First-principles data

AlAs$_{2}$In (P3m1, #156) by SCAN → volume per atom 25.4 Å^3/atom
Al$_{2}$Cu$_{4}$NbTi (P4/mmm, #123), -1% biaxial strain in the (001) plane by GGA-PBEsol → volume per atom 13.4 Å^3/atom
CaIn$_{2}$Se$_{4}$ (P-42m, #111) by GGA-PBEsol → volume per atom 31.6 Å^3/atom
B1-molybdenum mononitride (Fm-3m, #225) by GGA-PBEsol → volume per atom 9.9 Å^3/atom; vs measured: MoN (P63mc): volume 10.01 Å³/atom (diffraction)
SrAg2GeS3Se (P21) by GGA-PBEsol → volume per atom 22.5 Å^3/atom
AsSTa (Immm, #71) by GGA-PBEsol → volume per atom 17.0 Å^3/atom
Cu$_{4}$MnTe$_{4}$ (I-42m, #121) by r²SCAN → volume per atom 23.4 Å^3/atom
BrLaO$_{2}$Sn (I4mm, #107) by r²SCAN → volume per atom 21.1 Å^3/atom
Al$_{5}$Ir$_{4}$ (P-1, #2) by BEEF-vdW → volume per atom 14.6 Å^3/atom
BiSb$_{3}$Te$_{6}$ (C2/c, #15) by PET-OMat-S (machine-learned potential) → volume per atom 33.4 Å^3/atom
Co$_{7}$Ti$_{2}$ (Fmmm, #69) by SevenNet-l3i5 (machine-learned potential) → volume per atom 12.0 Å^3/atom
Cu$_{4}$Pt$_{3}$ (R3m, #160), -1% biaxial strain in the (0001) plane by PET-OMat-S (machine-learned potential) → volume per atom 13.5 Å^3/atom
Al$_{3}$BCo$_{6}$Y$_{2}$ (P-6m2, #187), -2% uniaxial strain along [0001] by HSE (remark: doubtful) → volume per atom 14.6 Å^3/atom
bismuth monotelluride (Fm-3m, #225) by DFT-LDA → volume per atom 31.8 Å^3/atom; vs measured: volume 33.85 Å³/atom (diffraction)
WReS2Te2 (Cm) by HSE06+D3(BJ) → volume per atom 19.9 Å^3/atom
CaScSn6 (P4/mmm) by N12 → volume per atom 24.4 Å^3/atom
C$_{6}$H$_{5}$N$_{3}$OS (P2$_{1}$, #4) by PBEsol+D3(BJ) → volume per atom 9.7 Å^3/atom; vs measured: volume 10.86 Å³/atom (diffraction)
CdSe$_{7}$Zn$_{6}$ (R3m, #160), +1.5% biaxial strain in the (0001) plane by HSE → volume per atom 24.4 Å^3/atom
B$_{4}$InSb$_{5}$ (Imm2, #44) by GGA-PBEsol → volume per atom 20.1 Å^3/atom
Ni$_{2}$PtTi (P4/mmm, #123) by mBEEF → volume per atom 12.5 Å^3/atom
Cu$_{2}$Se$_{4}$Si (I-42m, #121) by GGA-PBEsol → volume per atom 21.2 Å^3/atom
GeO$_{4}$Si (F-43m, #216) by r²SCAN → volume per atom 18.7 Å^3/atom
Bi2CN2O2 (P-3m1), +1.2% biaxial strain in the (10-10) plane by GGA-PBEsol → volume per atom 15.6 Å^3/atom
Ti3Pt (Pm-3n) by r²SCAN → volume per atom 15.9 Å^3/atom; vs measured: volume 15.91 Å³/atom (diffraction)